{"compound": "chalcopyrite magnesium silicon phosphide", "experiment": "density = 2.3 g/cm³ (chalcopyrite, 298 K, X-ray)", "method": "r²SCAN", "mass per unit volume [g/cm3]": 2.28, "formation energy with respect to competing phases [meV atom⁻¹]": -77, "cohesive energy per atom [eV atom⁻¹]": 3.81}
{"compound": "SiGe grown at 900 °C with 7% Ge and B doping of 10^18.55 cm⁻³", "method": "HSE (25% exact exchange in Si, 33% in Ge)", "acceptor transition level relative to the VBM [eV]": 0.0269}
{"compound": "yttrium oxytelluride (Y₂O₂Te)", "space_group": "I4/mmm", "method": "HSE06", "formation energy per atom [eV atom⁻¹]": -3.14}
{"compound": "strontium tetraborate (SrB₄O₇)", "space_group": "Pmn2₁", "method": "r²SCAN", "G-modulus [GPa]": 131, "Young's modulus (Y) [GPa]": 310}
{"compound": "KAlMo2O8", "space_group": "P-3m1", "experiment": "density = 3.4 g/cm³ (X-ray density)", "method": "PBE0", "computed minimum vertical gap between the valence and conduction bands [eV]": 6.37, "mass per unit volume [g/cm3]": 3.32}
{"compound": "Ni2NbSn", "space_group": "Fm-3m", "experiment": "volume = 14.58 Å³/atom (diffraction)", "method": "r²SCAN", "atomic volume [A^3/atom]": 14.5}
{"compound": "Cs1 H4 Hf3 Te2", "space_group": "P4/mmm", "method": "r2SCAN+rVV10", "net spin moment [Bohr magnetons per atom]": 0.00}
{"compound": "C1 Ta2 Te2", "space_group": "P3̄m1", "method": "r²SCAN", "formation energy per atom [eV atom⁻¹]": -0.54}
{"compound": "AlSb, doped with 10^18.5 cm⁻³ Zn, grown at 530 °C with anion share 0.5 and 10^−3 bar of hydrogen, annealed at 350 °C", "method": "HSE (33% exact exchange) defect energies in mass action", "log10 of the hole concentration in cm⁻³": 18.44, "log₁₀ of the charge carried by compensating defects in e per cm³": 12.47, "solute supersaturation Δμ [eV]": -0.316}
{"compound": "Lu3Si5 on Si, doped to 3 × 10²⁰ cm⁻³", "method": "r2SCAN", "n-type SBH [eV]": 0.0320, "depth of the Fermi level in the slab's own bands [eV]": 0.00, "log10 of the n-type specific contact resistance [Ω cm²]": -9.38}
{"compound": "AcGaGe (actinium gallium germanide)", "space_group": "P3̄m1", "method": "r²SCAN", "net spin moment [Bohr magnetons per atom]": 0.00}
{"compound": "ScRh₃B₂ (scandium rhodium boride)", "space_group": "P6/mmm", "method": "r²SCAN", "mass per unit volume [g/cm3]": 8.27, "formation energy with respect to competing phases [meV atom⁻¹]": 23, "cohesive energy per atom [eV atom⁻¹]": 6.14, "N(EF) [per eV per atom]": 0.40}
{"compound": "3C-silicon carbide", "space_group": "F4̄3m", "experiment": "volume = 10.35 Å³/atom (diffraction)", "method": "PBEsol", "atomic volume [A^3/atom]": 10.3}
{"compound": "Ge2 K1 N3", "space_group": "Cmc2₁", "method": "r²SCAN", "high-frequency dielectric constant": 4.89, "lowest optical phonon frequency at Γ [cm-1]": 139, "wavenumber of the highest vibrational mode at the Brillouin zone center with TO–LO splitting [cm-1]": 1067}
{"compound": "La₄In₃Te (lanthanum indium telluride)", "space_group": "Pm3̄m", "system": "(211)-oriented surface", "method": "r²SCAN", "remark": "perhaps lowered by a distortion", "surface energy [J/m²]": 0.73}
{"compound": "10^17.5 cm⁻³ N-doped GaSe from growth at 600 °C and anion share 0", "method": "r2SCAN", "log10 of the hole concentration in cm⁻³": 16.23, "acceptor transition level relative to the VBM [eV]": 0.236, "log₁₀ of the charge carried by compensating defects in e per cm³": 15.43, "solute supersaturation Δμ [eV]": 0.984}
{"compound": "ilmenite sodium bismuthate", "space_group": "R3̄", "method": "PBEsol", "net spin moment [Bohr magnetons per atom]": 0.00}
{"compound": "Al2O3: α-Al2O3 with 1 N added and 3 O removed, in charge state +1, structure 2a9935", "method": "PBEsol", "ΔE vs. initial structure [eV]": 0.14}
{"compound": "V3CrB4", "space_group": "Amm2", "system": "(001) surface", "method": "PET-MAD", "MLIP transition-state energy for H₂O dissociation on MLIP-relaxed structures [eV]": -0.79, "non-dissociative H₂O adsorption energy for structures optimised and evaluated with a machine-learning interatomic potential [eV]": -1.07, "MLIP energy of adjacent coadsorbed H₂O fragments (MLIP-relaxed structures) [eV]": -2.31}
{"compound": "ordered LiBr₀.₂₅Cl₀.₇₅", "space_group": "Pm3̄m", "method": "DD-RSH-CAM with spin-orbit coupling", "computed E_gap [eV]": 8.99}
{"compound": "C3 Gd2 N6", "space_group": "C2/m", "method": "r²SCAN", "formation energy per atom [eV atom⁻¹]": -0.89}
{"compound": "SiO2: α-quartz with 2 F and 2 H added, and 1 O removed, in charge state +2, structure 2bf500", "method": "PBEsol", "ΔE vs. initial structure [eV]": -0.42}
{"compound": "Ca₃NdNi₄ intermetallic", "space_group": "R3̄m", "method": "r²SCAN", "remark": "4f moments left out; the magnetic order is undecided", "net spin moment [Bohr magnetons per atom]": 0.00}
{"compound": "Ra₂Ca₂Bi₂O (radium calcium bismuth oxide)", "space_group": "I4/mmm", "method": "G₀W₀@r2SCAN", "computed QP gap at the G0W0 level [eV]": 1.29}